| crystal | symmetry | case | expt. | theory | remark | result |
|---|---|---|---|---|---|---|
| Sr$_2$NbO$_4$ | I4/mmm, no. 139 | - | - | PBEsol | without LO-TO splitting | highest Γ-point phonon frequency 629 cm-1 |
| CaCu$_2$VS$_4$ | I-42m, no. 121 | external pressure of 3 GPa | - | SCAN | - | near-Fermi-level density of states (DOS, window half-width ≈ 0.2 eV) 0.350 states/eV per atom; spin polarisation in the vicinity of the Fermi level 99.99 %; largest atomic spin magnetic moment 1.221 μ_B |
| Ta2RuC | P63/mmc | at 15 GPa | - | HSE06 | - | computed E$_g$ 0.0 eV |
| TiZr$_3$S$_6$Se$_2$ | R-3m, no. 166 | - | - | PET-OMAD-S (machine-learned potential) | - | lowest zone-center optical phonon frequency (negative if imaginary) 64.26 cm-1 |
| KCdCrBr$_6$ | P312, no. 149 | - | - | r2SCAN | - | mean atomic volume 33 Å^3/atom |
| IrMn$_3$Ag$_2$ | Pm, no. 6 | - | - | GAM | doubtful: it includes the strain energy of another functional's geometry | formation enthalpy 0.1 eV atom⁻¹ |
| ZrCoSn | P-62m, no. 189 | - | volume 17.48 Å³/atom (diffraction) | PBEsol | - | mean atomic volume 17 Å^3/atom |
| HfMnIr$_2$Co$_2$Al$_2$ | P-4m2, no. 115 | - | - | SOGGA | - | near-Fermi-level density of states (DOS, window half-width ≈ 0.2 eV) 0.199 states/eV per atom; spin polarisation in the vicinity of the Fermi level 90.97 %; largest atomic spin magnetic moment 3.079 μ_B |
| MgCd$_2$Hg$_2$Se$_5$ | I-4m2, no. 119 | - | - | r2SCAN | - | harmonic mean of the directional hole effective masses 0.192 m_e |
| Hf2VS6 | R-3 | - | - | HSE12s | - | computed E$_g$ 0.0 eV |
| Na$_2$SO$_3$ | P2$_1$/c, no. 14 | - | - | r2SCAN | - | average nearest-neighbor distance at the 4-coordinate Na site 2.402 Å |
| FeCo$_3$Al$_2$ | P4/mmm, no. 123 | +1% uniaxial deformation along [001] | - | PBEsol+SOC | - | total magnetic moment per atom 0.8 μB per atom |